Computed values

crystal; space group; case; theory; remark; result; measured
LaRuZn; P-62m; -; GGA-PBEsol; -; density of states within about 0.2 eV of the Fermi energy 0.567 states/eV per atom; -
Ag4Zn2TiGeS8; C2; with the lattice vectors of Ag4Zn2TiGeSe8; LC-ωPBE; -; calculated bandgap 7.3 eV; -
AcLaTl2Te3Se; C2/m; +1% biaxial strain in the (001) plane, other dimensions held; GGA-PBEsol; -; conduction-band effective mass 0.70 m0; -
TaW3S7Te; P3m1; under uniaxial strain of +3% in the [11-20] direction; LDA; -; density of states within about 0.4 eV of the Fermi energy 0.202 states/eV per atom; -
FeCo9Pt2; P3m1; -; PBEsol+DMFT; -; "maximum dynamically screened moment of a d shell in the paramagnetic state 2.028 μB; largest instantaneous d-electron local moment 2.509 μB"; -
HgGa4As4Se; R3m; -; PET-MAD-S 1.6+D3(BJ) (machine-learned potential); -; lowest q = 0 optical phonon frequency ν_opt (minus sign if imaginary) 23.61 1/cm; -
CuAlS2; R-3m; -; PBEsol+U; -; cell volume per atom 18 A^3/atom; CuAlS2 (I-42d): volume = 18.38 Å³/atom (diffraction)
MgMn2Rh3; P4/mmm; -; r²SCAN; -; heat of formation -0.4 eV/atom; -
MgCu2In2S5; Cm; -; CAM-B3LYP; -; calculated bandgap 3.5 eV; -
C5FeO5; C2/c; at 1.5 GPa; HLE17; doubtful; hole effective mass m_h* harmonically averaged over directions 7.884 m0; -
Zr2PdNi3Al2; P3m1; -; PET-OMat-S (machine-learned potential); -; "Voigt–Reuss–Hill shear modulus 56.44 GPa; isotropic Young's modulus in the Voigt–Reuss–Hill (VRH) scheme 149.8 GPa; elastic constant C11 224.9 GPa; elastic constant C12 112.0 GPa; elastic constant C13 96.80 GPa; elastic constant C33 234.3 GPa"; -
Mg2CuAu3Zn10; Cm; -; r²SCAN; -; average Cu-site bond length (11 nearest neighbors) 2.683 Å; -
Ga3Al3N4P2; P3m1; under uniaxial strain of -4.5% in the [11-20] direction; GGA-PBEsol; -; "density of states within about 0.4 eV of the Fermi energy 0.105 states/eV per atom; E_strain 17.04 meV atom⁻¹; uniaxial stress σ (positive in tension) -9.337 GPa"; -
Pb7Se3Te4; R-3m; -; GGA-PBEsol; -; cell volume per atom 31 A^3/atom; -
CdHg3MgSe5; Imm2; at 1.5 GPa; r²SCAN; doubtful; imaginary refractive index (589 nm) 0.527; -
SnS2; -; two-dimensional structure; r²SCAN; -; average in-plane Young's modulus of the sheet 74.60 N/m; -
NpSn3; Pm-3m; -; LDA; -; net magnetization 0.0 μ_B/atom; -
RuIr; P-3m1; -3% biaxial strain parallel to (0001), zero out-of-plane strain; vdW-DF; -; "average Fermi velocity 5.122 10⁵ m/s; E_strain 60.83 meV atom⁻¹; average in-plane stress (tensile positive) -24.34 GPa"; -
Co2Pd3Ni3; Pm; -; rev-vdW-DF2; -; calculated bandgap 0.0 eV; -
Ba3Mg2Cu2Sb4; P-3m1; -; PBE0; -; calculated bandgap 1.3 eV; -
Cd3NbAu4; P4/mmm; -; HSE; -; cell volume per atom 18 A^3/atom; -
CrBi4Te7; C2/m; -; CHGNet 0.3.0 (machine-learned potential); -; cell volume per atom 33 A^3/atom; -
MnNi7; Fm-3m; pressurized to 16 GPa; r²SCAN; -; calculated bandgap 0.0 eV; -
ordered Hg0.6Zn0.4Te; Cm; -; r²SCAN; -; heat of formation -0.3 eV/atom; -
HfZrMoTiO8; P222; under uniaxial strain of +1.6% in the [010] direction; LDA; -; net magnetization 0.2 μ_B/atom; -
C6F15P; R-3; pressurized to 4.5 GPa; HSE06+D3; -; cell volume per atom 11 A^3/atom; C6F15P (R-3) at ambient pressure: volume = 12.85 Å³/atom (100 K, diffraction)
NbSn3SSe7; P3m1; -; r2SCAN+D3(BJ)-ATM; -; heat of formation -0.6 eV/atom; -
Tl2SnI6; Fm-3m; -; mBJ; -; calculated bandgap 0.4 eV; -
ordered Hg0.2Cd0.8Te; Cm; with the lattice vectors of HgZn4Te5; GGA-PBEsol; -; hole effective mass m_h* harmonically averaged over directions 0.127 m0; -
Pt2Pd3Cu; P4/mmm; -; PET-OMat-S (machine-learned potential); -; cell volume per atom 15 A^3/atom; -
Ti5Mo3; P4/mmm; under uniaxial strain of -1.5% in the [001] direction; LAK; -; calculated bandgap 0.0 eV; unstrained Ti0.625Mo0.375 (alloy, bcc, Im-3m): band gap = 0 eV (a metal, no gap)
MnNbO3; R-3c; collinear AFM, moments changing sign from one (0001) plane to the next; HSE; -; calculated bandgap 0.0 eV; -